At the PBE+U level, Cd1 Ge1 Mn2 O5 in P4/nmm, No. 129 shows a maximum atom-resolved spin moment of 4.630 μ_B.

According to GGA-PBEsol, Li8 O6 V1 in R-3, No. 148 has a maximum atom-resolved spin moment of 0.958 μ_B.

At the HSE level, Fe4 Ni1 O8 Zn1 in R3m, No. 160 shows a maximum atom-resolved spin moment of 4.232 μ_B.

At the GGA-PBE level, Ti5NiAs2 in I4/mcm shows a maximum atom-resolved spin moment of 0.000 μ_B.

According to r²SCAN, Mn1 Na1 O4 Ti1 in Pnma, No. 62 has a maximum atom-resolved spin moment of 3.690 μ_B.

At the r²SCAN level, Cd2SbVO6 in Cmc21 shows a maximum atom-resolved spin moment of 1.710 μ_B.

At the vdW-DF-C09 level, Cr1 F6 Li2 in P42/mnm, No. 136 shows a maximum atom-resolved spin moment of 1.835 μ_B.

According to r²SCAN, Ag1 Cr1 Se4 Zr1 in P2/m, No. 10 has a maximum atom-resolved spin moment of 3.135 μ_B.

According to PBE+U, Mn3 Ni2 O7 in Cmcm, No. 63 has a maximum atom-resolved spin moment of 4.050 μ_B.

According to PW91, Mn6SnGeC2 in P4/mmm has a maximum atom-resolved spin moment of 1.232 μ_B.

At the r²SCAN level, Ag2MnSi2O6 in Fdd2 shows a maximum atom-resolved spin moment of 4.480 μ_B.

At the GGA-PBEsol level, rutile-type CoF2 shows a maximum atom-resolved spin moment of 2.559 μ_B. As measured, it has an ordered moment of 2.57 μB (for Co, at a low temperature).

According to PBE+U, Cr1 F18 Li6 Ti2 in P-3m1, No. 164 has a maximum atom-resolved spin moment of 2.000 μ_B.

At the PBE+U level, Cs1 F6 K1 Mn1 in Cmcm, No. 63 shows a maximum atom-resolved spin moment of 2.970 μ_B.

At the PBE+U level, spinel MnIn2O4 (+1.5% (001) biaxial strain) shows a maximum atom-resolved spin moment of 4.701 μ_B.

According to PBE+U, CoZnO2 in Cm (-2.25% biaxial strain in the (001) plane, other dimensions held) has a maximum atom-resolved spin moment of 2.495 μ_B.